{"compound": "orthorhombic Zr2Zn3Ga", "space_group": "Fmmm", "method": "MACE-MPA-0 (machine-learned potential)", "volume per atom [A^3/atom]": 17}
{"compound": "hexagonal Pt3In2", "space_group": "P6_3/mmc", "system": "ε_[1-100] = -1%, uniaxial", "method": "DFT-r2SCAN", "volume per atom [A^3/atom]": 19}
{"compound": "tetragonal Ta5CuAl4", "space_group": "P4/mmm", "method": "DFT-HSE06", "near-Fermi-level density of states (DOS, window half-width ≈ 0.2 eV) [states/eV per atom]": 0.373}
{"compound": "tetragonal Sc4ZrAg5", "space_group": "P4/mmm", "method": "rev-vdW-DF2", "remark": "doubtful: it includes the strain energy of another functional's geometry", "heat of formation [eV atom⁻¹]": -0.2}
{"compound": "monoclinic Y2Al3Si2", "space_group": "C2/m", "system": "-3.6% equibiaxial strain in (100)", "method": "AM05", "near-Fermi-level density of states (DOS, window half-width ≈ 0.2 eV) [states/eV per atom]": 0.298}
{"compound": "cubic HfNi4Zn", "space_group": "F-43m", "method": "SOGGA", "heat of formation [eV atom⁻¹]": -0.4}
{"compound": "orthorhombic RhAu4", "space_group": "Immm", "method": "LDA (VWN)", "near-Fermi-level density of states (DOS, window half-width ≈ 0.2 eV) [states/eV per atom]": 0.838}
{"compound": "ikunolite (Bi4S3)", "method": "LAK", "remark": "doubtful: it relaxed to a cell whose proportions differ from the given one's by over 8%", "volume per atom [A^3/atom]": 32, "measured": "volume = 27.83 Å³/atom (diffraction)"}
{"compound": "monoclinic Tl4CdHgSe4", "space_group": "P2/m", "method": "DFT (LDA)", "strong-absorption edge at α = 10 × 10⁴ cm⁻¹ [eV]": 1.304, "optical reflectivity at a wavelength of 589 nm [%]": 44.01, "index of refraction at 589 nm": 4.163, "optical extinction coefficient at a wavelength of 589 nm": 1.757, "index of refraction at 193 nm": 0.976, "optical extinction coefficient at a wavelength of 193 nm": 1.773}
{"compound": "hexagonal scandium monophosphide (ScP)", "space_group": "P-6m2", "method": "mTASK", "near-Fermi-level density of states (DOS, window half-width ≈ 0.2 eV) [states/eV per atom]": 0.046}
{"compound": "hexagonal Mg2NiAl", "space_group": "P6_3/mmc", "system": "ε_[1-100] = +0.75%, uniaxial", "method": "DFT-r2SCAN", "lattice constant a [Å]": 4.265, "c lattice constant [Å]": 8.505, "calculated density [g/cm3]": 3.346, "average nearest-neighbor distance ⟨dNN⟩ [Å]": 2.636, "d_min(Ni–first shell) [Å]": 2.450, "longest Ni–X distance (X = first-shell neighbor) [Å]": 2.469}
{"compound": "hexagonal Zr3TiSb2As2", "space_group": "P-6m2", "system": "P3m1 ordering, 15% unlike pairs", "method": "MS0", "remark": "doubtful: a label or description may not fit the structure that was computed", "near-Fermi-level density of states (DOS, window half-width ≈ 0.4 eV) [states/eV per atom]": 0.358}
{"compound": "rhombohedral PtZn2Cu4", "space_group": "R3m", "method": "DFT-r2SCAN", "near-Fermi-level density of states (DOS, window half-width ≈ 0.2 eV) [states/eV per atom]": 0.328}
{"compound": "monoclinic K2AgAuSe2", "space_group": "C2/m", "method": "r²SCAN+D3(BJ)", "remark": "doubtful", "effective mass of electrons [m_e]": 0.43}
{"compound": "tetragonal ScAg2O4", "space_group": "I4_1/a", "method": "DFT-r2SCAN", "volume per atom [A^3/atom]": 12}
{"compound": "bcc argon", "space_group": "Im-3m", "method": "PBEsol+D3(BJ)", "volume per atom [A^3/atom]": 40}
{"compound": "tetragonal Ti2Si", "space_group": "I4/mcm", "method": "DFT-HSE06", "near-Fermi-level density of states (DOS, window half-width ≈ 0.2 eV) [states/eV per atom]": 0.341, "VRH shear modulus G [GPa]": 110.3, "VRH-averaged elastic modulus E [GPa]": 268.3, "C11 [GPa]": 275.1, "C12 [GPa]": 110.9, "C13 [GPa]": 77.67}
{"compound": "Ni3Li", "space_group": "Pmm2", "method": "DFT (LDA)", "Debye temperature (elastic) [K]": 468.4}
{"compound": "orthorhombic Na2CuSbS4", "space_group": "Pmm2", "method": "DFT-r2SCAN", "near-Fermi-level density of states (DOS, window half-width ≈ 0.4 eV) [states/eV per atom]": 0.396, "DOS spin polarization near EF [%]": -44.70, "largest atomic spin magnetic moment [Bohr magnetons]": 0.353, "energy relative to the I-42m ordering [meV atom⁻¹]": 127.3}
{"compound": "rhombohedral PdRuF6", "space_group": "R-3", "method": "DFT-PBEsol", "lattice constant a [Å]": 4.996, "c lattice constant [Å]": 14.08, "calculated density [g/cm3]": 5.260, "average nearest-neighbor distance ⟨dNN⟩ [Å]": 1.950}
{"compound": "hexagonal CaZnSSe", "space_group": "P6_3mc", "method": "MACE-MPA-0 (machine-learned potential)", "remark": "without LO-TO splitting", "top zone-centre optical mode [cm⁻¹]": 307}
{"compound": "orthorhombic MnAu5", "space_group": "Cmmm", "method": "PET-OMat-S (machine-learned potential)", "bulk modulus B [GPa]": 128}
{"compound": "orthorhombic CuCo5", "space_group": "Cmmm", "system": "+2.25% equibiaxial strain in (100)", "method": "MVS", "magnetic moment per atom [μB/atom]": 1.6}
{"compound": "Y3Pd2Cd", "space_group": "P4/mmm", "method": "DFT-PBEsol", "near-Fermi-level density of states (DOS, window half-width ≈ 0.2 eV) [states/eV per atom]": 0.666}